DFT results

## Ca3SnF2 (Cmcm)
PBE0 results
computed minimum vertical band gap: 2.105 eV

## half-Heusler ScAuSn (F-43m), -2% uniaxial strain along [001]
HSE06 results
computed minimum vertical band gap: 1.655 eV

## Na2LaBiTe4 (P2/m, No. 10)
HSE06 results
computed minimum vertical band gap: 2.034 eV

## Li2Ta2SeS3 (P3m1)
HSE06 results
computed minimum vertical band gap: 1.738 eV

## In8PAs7 (R3m, No. 160)
HSE06 results
computed minimum vertical band gap: 0.459 eV

## Sc2TiO5 (Cmc21)
PBEsol results
computed minimum vertical band gap: 3.324 eV

## SO3 (P21/c), +3% biaxial strain in the (010) plane, other dimensions held
HSE06+D3(BJ) results
computed minimum vertical band gap: 7.841 eV

## Al3InP2As2 (Pmm2, No. 25)
r²SCANh results
computed minimum vertical band gap: 2.142 eV

## dialuminum triselenide (R-3c, No. 167), using the Cr2Se3 cell parameters
PBEsol results
computed minimum vertical band gap: 1.962 eV
experiment: unstrained Al2Se3 (defect wurtzite, P63mc): band gap = 3.1 eV (300 K)

## GaSiO3 (P-31m), +2.25% shear strain between [0001] and [11-20]
PBEsol results
computed minimum vertical band gap: 3.740 eV

## lithium zinc phosphide (F-43m, No. 216)
DD-RSH-CAM results
computed minimum vertical band gap: 2.628 eV

## Cd4Zn3S7 (R3m, No. 160)
SCAN+rVV10 results
computed minimum vertical band gap: 1.606 eV

## GaBrI2 (C2/m, No. 12)
HSE06+D3 results
computed minimum vertical band gap: 3.723 eV

## BaCdBO3F (P-6, No. 174), using the BaZnBO3F cell parameters
HSE06 results
computed minimum vertical band gap: 5.471 eV

## Ba2Ag2S2Se (C2/m, No. 12), (001) in-plane biaxial strain of +3%
N12 results
computed minimum vertical band gap: 1.271 eV

## Cs4Cu4Te3Se (Cm, No. 8), under uniaxial strain of -3% in the [100] direction
PBEsol+D3 results
computed minimum vertical band gap: 1.607 eV

## CaPdTe (F-43m, No. 216)
HSE06 results
computed minimum vertical band gap: 0.785 eV

## Ga3Al2BP6 (P3m1, No. 156)
evGW0@r²SCAN results
computed minimum vertical band gap: 1.692 eV

## disodium peroxide (P6_3/mmc, No. 194), at 4.5 GPa
HSE06 results
computed minimum vertical band gap: 4.184 eV

## lead metastannate (R-3, No. 148)
HSE06 results
remark: doubtful: it relaxed to a cell whose proportions differ from the given one's by over 8%
computed minimum vertical band gap: 4.507 eV
experiment: PbSnO3 (Fd-3m): band gap = 2.8 eV (powder, UV-vis diffuse reflectance)

## cubic gallium mononitride, [110]–[001] shear strain: +2.4%
DD-r²SCANH results
computed minimum vertical band gap: 3.243 eV
experiment: unstrained GaN (zincblende, F-43m): band gap = 3.3 eV (0 K, direct)

## LiZn2AlSe4 (I-4, No. 82)
optB88-vdW results
computed minimum vertical band gap: 1.988 eV

## In2GaAs3 (I-4m2, No. 119)
HSEsol results
computed minimum vertical band gap: 0.415 eV

## LuAgSeTe (R-3m)
PBE0+SOC results
computed minimum vertical band gap: 2.784 eV

## Sc3AlN4 (Cmmm, No. 65)
LDA (VWN) results
computed minimum vertical band gap: 0.163 eV

## magnesium gallium selenide (I-42m, No. 121)
LC-ωPBE results
computed minimum vertical band gap: 6.767 eV
experiment: MgGa2Se4 (defect chalcopyrite-like, tetragonal, I-4): band gap = 2.96 eV (powder, 300 K, UV-Vis-NIR diffuse reflectance)

## 1T-HfSe2 (P-3m1), at 6 GPa
PBE0 results
computed minimum vertical band gap: 2.548 eV
experiment: HfSe2 (1T, P-3m1) at ambient pressure: smallest direct gap = 2.02 eV (reflectivity)

## In3GaTe2Se2 (R3m, No. 160), [1-100]–[11-20] shear strain: +0.75%
optB86b-vdW results
remark: doubtful: the gap is so narrow that the bands may be crossed or inverted
computed minimum vertical band gap: 0.231 eV

## 1T-stannic sulfide
HSE06 results
computed minimum vertical band gap: 2.763 eV
experiment: smallest direct gap = 2.88 eV (CdI2 type, single crystal, forbidden direct transitions, optical absorption)

## Bi4O7 (P-1, No. 2), (100) in-plane biaxial strain of -3%
LDA results
computed minimum vertical band gap: 1.167 eV
experiment: unstrained Bi4O7 (P-1): band gap = 1.82 eV (powder, UV-vis diffuse reflectance)

## ScAlN2 (R3m), at 6 GPa
r²SCAN results
computed minimum vertical band gap: 3.604 eV

## Mg3CdO4 (P4/mmm, No. 123)
HSE06 results
computed minimum vertical band gap: 4.343 eV